Simulation summary

NaAuC$_2$N$_2$ in R$\bar{3}$, +1% biaxial strain in the (0001) plane by SevenNet-l3i5 (machine-learned potential) → volume 19 Å³ per atom
KIn$_2$CSb in P4mm by DFT-PBE → volume 29 Å³ per atom
D03 Fe3Ga in Fm-3m by TPSS → volume 12 Å³ per atom [measured: Fe3Ga (Pm-3m): volume = 12.67 Å³/atom (diffraction)]
rocksalt titanium mononitride, -1.5% biaxial strain in the (001) plane by PET-OMat-S (machine-learned potential) → volume 9 Å³ per atom [measured: unstrained TiN (Fm-3m): volume = 9.51 Å³/atom (diffraction)]